Simulation summary

When carbon bisulfide [R-3c] (at 1 GPa) is calculated with PET-OMAD-S+D3(BJ) (machine-learned potential), the volume is 21.2 Å³/atom.

When the Ca-Fe-Cu compound Ca2Fe2Cu [Immm] is calculated with r2SCAN (remark: not the ground state), the volume is 20.7 Å³/atom.

We ran CHGNet 0.3.0+D3(BJ) (machine-learned potential) on HfS5TeZr2 [P1] and found that its volume is 23.5 Å³/atom.

When C2H6N10S2 [P-1] (+0.5% biaxial strain in the (001) plane) is calculated with rVV10, the volume is 10.7 Å³/atom.

We ran r2SCAN on GeSe2Sn [P-1] and found that its volume is 24.8 Å³/atom.

We ran PET-OMat-S (machine-learned potential) on Cd4HgZnTe6 (cadmium mercury zinc telluride) [P3m1] and found that its volume is 35.3 Å³/atom.

When Pt2S2Se4Sn [P3m1] is calculated with rev-vdW-DF2, the volume is 21.6 Å³/atom.

We ran r2SCAN on Cs2F4I2Sn [I4/mmm] and found that its volume is 29.7 Å³/atom.

We ran MACE-MPA-0 (machine-learned potential) on rock-salt cadmium(II) telluride [Fm-3m] and found that its volume is 29.0 Å³/atom. Measurements on CdTe (F-43m) find a volume of 34.01 Å³/atom (diffraction).

We ran r2SCAN+D3(BJ) on La3Al15Zr5O37 [Cc] (remark: doubtful: the cell isn't fully relaxed) and found that its volume is 11.0 Å³/atom.

We ran SCAN+rVV10 on Zn2Sc2S2Se3 [P-3m1] and found that its volume is 23.2 Å³/atom.

When AsGeHgPSn [Pm] is calculated with optB86b-vdW, the volume is 24.9 Å³/atom.

We ran r2SCAN+D3(BJ) on O2S2Sb4SeTe [P-1] (P-1 order with 67% unlike pairs) and found that its volume is 23.8 Å³/atom.

When Y2SeO5 [Aem2] is calculated with r2SCAN+D3(BJ), the volume is 14.2 Å³/atom.

When iron monotelluride [I4/m] is calculated with PBEsol, the volume is 19.5 Å³/atom. When FeTe (P63/mmc) is measured, the volume is 17.67 Å³/atom (diffraction).

When brookite (titanium(IV) oxide) (-0.75% biaxial strain in the (001) plane) is calculated with r2SCAN, the volume is 10.7 Å³/atom. In experiments on unstrained TiO2 (Pbca), the volume is 10.72 Å³/atom (diffraction).

When TiCrB4 (titanium chromium boride) [P6/mmm] is calculated with PBEsol, the volume is 7.8 Å³/atom.

We ran PET-OMat-S (machine-learned potential) on Ba2Sr2SnS5 (barium strontium tin sulfide) [P1] and found that its volume is 30.1 Å³/atom.

When Cu2MgSSe3Si [P1] (P1 order with 50% unlike pairs) is calculated with SevenNet-l3i5 (machine-learned potential), the volume is 21.6 Å³/atom.

We ran r2SCAN on Co3Ag6Sn2Bi [P3m1] and found that its volume is 17.8 Å³/atom.

When Y2NbVO8 (yttrium niobium vanadium oxide) [I-4m2] (-0.5% biaxial strain in the (110) plane) is calculated with PBEsol, the volume is 13.6 Å³/atom.

When Pb3SnNb2O9 (lead tin niobium oxide) [P4/mmm] (at 1.5 GPa) is calculated with CHGNet 0.3.0 (machine-learned potential), the volume is 13.9 Å³/atom.

We ran rVV10 on C6H3I2NSe3 [P-1] and found that its volume is 18.0 Å³/atom.

When IrNiSi [P4/nmm] (at 1.5 GPa) is calculated with r2SCAN, the volume is 12.2 Å³/atom.

We ran PET-OMAD-S (machine-learned potential) on Ag2CuSbSe4 [Amm2] and found that its volume is 23.3 Å³/atom.

When the Cu-Au-In-Sn compound CuAuInSn2 [P3m1] is calculated with HSE06, the volume is 22.8 Å³/atom.

We ran MACE-MPA-0 (machine-learned potential) on Tl2MnSnTe4 (thallium manganese tin telluride) [I-42m] and found that its volume is 34.3 Å³/atom. When it is measured, the volume is 31.72 Å³/atom (175 K, diffraction).

We ran rev-vdW-DF2 on InAl5N5Sb [P3m1] and found that its volume is 13.6 Å³/atom.

When Hg3PbSSe3 [P3m1] (-4.5% biaxial strain in the (0001) plane) is calculated with PBEsol, the volume is 28.6 Å³/atom.

When the Ru-Ni-Al compound RuNi3Al4 [P4/mmm] is calculated with MACE-MPA-0 (machine-learned potential), the volume is 12.4 Å³/atom.

When IO6PtRb [P-31c] is calculated with r2SCAN, the volume is 16.6 Å³/atom.

When CaReF6 (calcium rhenium fluoride) [R-3m] is calculated with HSE06, the volume is 12.9 Å³/atom.